DFT results

Compound  Symmetry  Case  experiment  Functional  Remark  Volume [Å3/atom]
cubic ZnS  -  -  volume = 19.09 Å³/atom (diffraction)  DFT-PBE  -  20.1
cubic NaLi3F4  Pm-3m  -  -  DFT (LDA)  -  8.8
rutile RuO2  -  biaxial ε∥ = -1.5%, (001) plane  unstrained RuO2 (P42/mnm): volume = 10.46 Å³/atom (diffraction)  DFT-PBEsol  -  10.1
cubic TaC  -  at a pressure of 8 GPa  TaC (Fm-3m) at ambient pressure: volume = 11.04 Å³/atom (diffraction)  DFT-PBEsol  -  10.7
orthorhombic Si2GeSn  Fmm2  uniaxially strained by -1.5% along [010]  -  PET-OMat-S (machine-learned potential)  -  25.9
fcc Ca  -  biaxial ε∥ = -1.5%, (001) plane  unstrained Ca (Fm-3m): volume = 43.34 Å³/atom (diffraction)  DFT-PBEsol  -  40.1
rhombohedral LaAg  R-3m  -  LaAg (Pm-3m): volume = 26.58 Å³/atom (diffraction)  DFT-PBEsol  -  26.4
cubic SrBi3  Pm-3m  -  -  DFT-PBEsol  doubtful  31.0
hexagonal Ti  P6/mmm  -  Ti (P63/mmc): volume = 17.66 Å³/atom (diffraction)  DFT-PBEsol  -  16.5
chalcopyrite Ga2PAs  I-42d  -  -  DFT-PBEsol  -  21.3
C15 HfZn2  Fd-3m  -  volume = 16.34 Å³/atom (diffraction)  DFT-PBE  -  16.3
delafossite YCuO2  R-3m  -  -  PET-OMAD-S (machine-learned potential)  -  15.0
rhombohedral B2PSb  R3m  -  -  revPBE+D3(BJ)+SOC  -  14.3
tetragonal TaRuRhTi  P4mm  -  -  DFT-r2SCAN  -  15.1
wurtzite SiC  -  at a pressure of 10 GPa  SiC (P63mc) at ambient pressure: volume = 10.34 Å³/atom (diffraction)  GFN1-xTB (tight binding)  -  10.8
Ti2InC MAX phase  -  at a pressure of 2.5 GPa  -  DFT-PBEsol  -  14.4
trigonal SbAuPdSn  P3m1  -  -  DFT-r2SCAN  -  21.8
beta-Sn  I41/amd  -  volume = 27.05 Å³/atom (diffraction)  PW91  -  28.3
rock-salt LiH  -  at a pressure of 5 GPa  LiH (Fm-3m) at ambient pressure: volume = 8.16 Å³/atom (diffraction)  DFT (LDA)  -  6.7
hexagonal AlB2  P6/mmm  -  -  DFT-PBEsol  -  8.5
hexagonal WC  -  biaxial ε∥ = +2.25%, (10-10) plane  unstrained WC (P-6m2): volume = 10.32 Å³/atom (diffraction)  DFT-PBEsol  -  10.6
cubic Mo3Ni  Pm-3m  -  -  TPSS  -  14.3
zinc-blende ZnSe  F-43m  biaxial ε∥ = +1%, (110) plane  unstrained ZnSe (F-43m): volume = 22.55 Å³/atom (diffraction)  DFT-PBEsol  -  22.6
Al2PAs  P-4m2  +1% biaxial strain in the (001) plane  -  DFT-PBE  -  22.4